{"compound": "PbZrS", "space_group": "P4/nmm, No. 129", "method": "DFT-LDA", "remark": "doubtful", "density of states at the Fermi level [states/eV per atom]": 0.383}
{"compound": "monoclinic AlNbO4", "space_group": "C2/m", "system": "+1.5% biaxial strain in the (100) plane", "measured": "AlNbO4 (C2/m): a = 12.156, b = 3.735, c = 6.489 Å (X-ray powder diffraction, on the paper's own axes)", "method": "DFT (PBE)", "unit-cell parameter a [angstrom]": 12.14, "b [angstrom]": 3.853, "length of lattice vector c [angstrom]": 6.640, "volumetric mass density [g cm⁻³]": 4.141, "average nearest-neighbor distance [angstrom]": 1.879, "shortest bond length from Al to its first coordination sphere [angstrom]": 1.868}
{"compound": "SnSi4Ge5", "space_group": "I-4m2", "system": "+0.5% uniaxial strain along [110]", "method": "DFT (PBEsol)", "E_strain [meV atom⁻¹]": 0.154, "σ (uniaxial, tension positive) [GPa]": 0.485}
{"compound": "Ti2CoCu", "space_group": "P21/m", "method": "DFT-LDA", "unit-cell parameter a [angstrom]": 6.106, "b [angstrom]": 3.012, "length of lattice vector c [angstrom]": 6.416, "volumetric mass density [g cm⁻³]": 6.975, "average nearest-neighbor distance [angstrom]": 2.396, "lattice angle β of the conventional cell [degrees]": 118.3}
{"compound": "Zr2TiN3", "space_group": "P2/m", "method": "DFT (PBE)", "electronic density of states near the Fermi level (within about 0.4 eV) [states/eV per atom]": 0.402}
{"compound": "Al₇NiPt₂Ru₄", "space_group": "P4mm, No. 99", "system": "-2.4% uniaxial strain along [110]", "method": "DFT (r2SCAN)", "V/N [Å³ per atom]": 13}
{"compound": "CdSnN₂ (cadmium tin nitride)", "space_group": "P4̄m2, No. 115", "method": "PET-OMat-S (machine-learned potential)", "formation energy [eV/atom]": 0.2}
{"compound": "YMg₂PO₆", "space_group": "Cc, No. 9", "method": "MACE-MPA-0 (machine-learned potential)", "K0 [GPa]": 104}
{"compound": "Pb₃Ag", "space_group": "I4/mmm, No. 139", "system": "-1.5% biaxial strain in the (100) plane", "method": "PET-OMat-S (machine-learned potential)", "E_strain [meV atom⁻¹]": 0.226, "⟨σ∥⟩ (tension positive) [GPa]": -0.053}
{"compound": "WRuCuAl", "space_group": "Pmmm", "system": "at 5 GPa", "method": "MACE-MPA-0 (machine-learned potential)", "V/N [Å³ per atom]": 14}
{"compound": "A15 V3Si", "space_group": "Pm-3n", "system": "-1% biaxial strain in the (111) plane", "measured": "unstrained V3Si (Pm-3n): band gap 0 eV (a metal, no gap)", "method": "DFT (PBE)", "calculated VBM–CBM gap [eV]": 0.0}
{"compound": "Ni₄CoSi₁₀", "space_group": "R3̄m, No. 166", "method": "DFT-LDA", "formation energy [eV/atom]": -0.4}